At the PBEsol level, monoclinic ordered CsK1.5Na0.5H2Cl (C2) shows a ΔE_f of -0.8 eV atom⁻¹. At the PBEsol level, Sr2AuP (Fm-3m) shows a lowest optical phonon frequency at Γ (imaginary shown as negative) of 74.01 cm⁻¹ and a birefringence (n_e − n_o) of 0.000. According to r2SCAN, BaSn2 (P63/mmc) has a mass density of 5.738 g/cc, an average nearest-neighbor distance of 3.135 Å, a lattice parameter a of 4.685 Å, a lattice parameter c of 11.41 Å and an average Sn-site bond length (10 nearest neighbors) of 3.707 Å. At the B3PW91 level, rhombohedral B2Na2O6Zr (R-3m) shows a calculated band gap E_g of 5.5 eV. According to PBEsol, YAgSi (P63mc) (remark: doubtful) has a resistivity ρ at 300 K of 37 μΩ-cm. At the PBEsol level, TiNi3Cu2 (P4/mmm) shows a B_0 of 191 GPa. According to PET-OMAD-S (machine-learned potential), cubic BaHgNaSb (F-43m) has a ΔE_f of -0.6 eV atom⁻¹. According to r2SCAN, monoclinic ordered C2Si0.5Ge2.5 (Cm) has a ΔE_f of 0.6 eV atom⁻¹. At the HSE06+D3 level, hexagonal elemental nitrogen (P63/mmc) (at 1.5 gigapascals) shows a calculated band gap E_g of 8.7 eV. As measured, N2 (Pa-3) has an optical gap of 8.5 eV (film, 6 K, VUV absorption). At the HSE03 level, orthorhombic AgSnY2 (Amm2) (remark: without LO-TO splitting) shows a highest-frequency Γ mode without LO–TO splitting of 171 cm⁻¹. According to rVV10, monoclinic Br2ClSi (C2/m) (at 0.5 gigapascals) has a lowest optical phonon frequency at Γ (imaginary shown as negative) of 25.20 cm⁻¹. According to PBEsol, A-type gadolinium(III) oxide (-3.6% (10-10) biaxial strain, out-of-plane dimension fixed) has an average nearest-neighbor distance of 2.247 Å, a minimum first-shell coordination distance d_min of O of 2.188 Å and a largest O–ligand distance in the first coordination shell of 2.556 Å. At the r2SCAN+D3(BJ) level, hexagonal Cu3Ge2SiTi3 (P-62m) shows a mean atomic volume of 14 Å³/atom. At the HSE06 level, rhombohedral Bi2SSn2Te4 (R3m) (in the unit cell of Ge2Bi2STe4) (remark: doubtful: the gap is so narrow that the bands may be crossed or inverted) shows a calculated direct band gap of 0.544 eV. According to PBEsol+DMFT, TaPd2Ni (P4/mmm) has a highest long-lived on-site d-electron moment in the paramagnetic (PM) phase of 0.117 μB, a max. d-shell μ_inst of 1.028 μB and a ratio of the quasiparticle effective mass to the band mass of 1.094. At the r2SCAN level, CdZnSeTe (P3m1) (-1.5% biaxial strain in the (0001) plane) shows an E(ε) − E(0) of 3.632 meV/atom and an average in-plane normal stress (+ tensile, − compressive) of -1.377 GPa. According to LDA, cubic Co2InMg (Fm-3m) has a mean atomic volume of 13 Å³/atom. According to HSE06, orthorhombic CrNb5 (Cmmm) (remark: without LO-TO splitting) has a highest-frequency Γ mode without LO–TO splitting of 259 cm⁻¹. At the r2SCAN level, monoclinic Ga3Si5Ti4 (Cm) (remark: without LO-TO splitting) shows a highest-frequency Γ mode without LO–TO splitting of 387 cm⁻¹. According to WC, rhombohedral lanthanum gallium oxide (+3.6% (0001) biaxial strain, out-of-plane dimension fixed) has an E(ε) − E(0) of 38.52 meV/atom and an average in-plane normal stress (+ tensile, − compressive) of 13.29 GPa. At the r2SCAN level, monoclinic Mg2SeSiTe3 (Cm) shows a highest Γ-point phonon frequency of the simulation cell of 393.9 cm⁻¹ and a mixing energy relative to Mg2SiSe4 and Mg2SiTe4 in the I-42m structure of 8.210 meV/atom. At the PBEsol level, tetragonal CoNbTi4 (P4/mmm) (+6.75% shear, axes [001] and [100]) shows a lowest optical phonon frequency at Γ (imaginary shown as negative) of 85.18 cm⁻¹. At the PBEsol level, cubic trisilicon tetranitride (uniaxial [001] strain of +0.8%) (remark: without LO-TO splitting) shows a highest-frequency Γ mode without LO–TO splitting of 950 cm⁻¹. In the lab, unstrained Si3N4 (P63/m) shows a highest zone-centre phonon of 1047 cm⁻¹ (Raman). At the PBEsol level, trigonal BaInLaZn3 (P3m1) shows a ΔE_f of -0.3 eV atom⁻¹.